First-principles data

crystal; space group; system; method; remark; net spin moment [Bohr magnetons per atom]; experiment
Mn2SeSO8; Amm2; -1% biaxial strain in the (001) plane; r2SCAN; -; 0.83; -
RhCo4Ni; P3m1, trigonal; +2.25% uniaxial strain along [1-100], other dimensions held; PBEsol; -; 1.31; -
MnFeCoPd; Amm2, orthorhombic; -; PBEsol; -; 2.19; -
MnBr2; C2/m, monoclinic; +4.5% shear strain between [010] and [001]; HSEsol; -; 0.00; -
Mn4N; Pm-3m, cubic; -; PBEsol; doubtful; 0.30; saturation moment per atom = 0.24 μB (net moment per unit cell of Mn4N)
TiAg; Pm-3m; -; PBE; -; 0.53; -
O3-NaCrO2; R-3m, rhombohedral; -1% uniaxial strain along [1-100]; PBE; not the ground state; 0.75; -
TiPbPBr; -; free-standing 2D crystal, on the lattice of ZrPbPBr; HSE06; -; 0.31; -
WCrTe4; P-6m2; -; revPBE; -; 0.34; -
SrCo2Al9; P6/mmm, hexagonal; -; PBE; -; 0.00; -
CdCoF4; Cmmm, orthorhombic; -; PBE+U; -; 0.50; -
Ru5Co; P-6m2, hexagonal; on the lattice of Ru5Ir; PBE; -; 0.22; -
EuLiO2; R-3m; -; r2SCAN; -; 1.50; -
Ba2RuTaO6; P4/mmm, tetragonal; -; HSE03; -; 0.11; -
HfTiV2O8; Imm2, orthorhombic; +1.6% biaxial strain in the (001) plane, other dimensions held; LAK; -; 0.17; -
BaRu2Sb2S; P4/mmm; -; r2SCAN; -; 0.33; -
HfZr2VN4; P4mm, tetragonal; -; LAK; -; 0.30; -
MnZn3; Pm-3m, cubic; -; r2SCAN; not the ground state; 0.80; -
LiFePO4; I-4; -; r2SCAN; -; 0.57; LiFePO4 (orthorhombic olivine, Pnma): saturation moment per atom = 0.6286 μB (single crystal, in a saturating field, 5 K, pulsed-field magnetization)
Co6Pd; C2/m; -1% biaxial strain in the (100) plane; WC; -; 1.47; -
Li2NbOsO6; R-3, rhombohedral; -; PBE; -; 0.20; -
MnTi2O4; Fd-3m; +1.5% uniaxial strain along [110]; BLYP; -; 0.51; -
V3S4Se2; P-3m1, trigonal; +1.5% uniaxial strain along [11-20], other dimensions held; PBE+D2; doubtful; 0.08; -
Eu2ZnGa6Pb4; I4/mmm; -; PBE+U; -; 1.09; -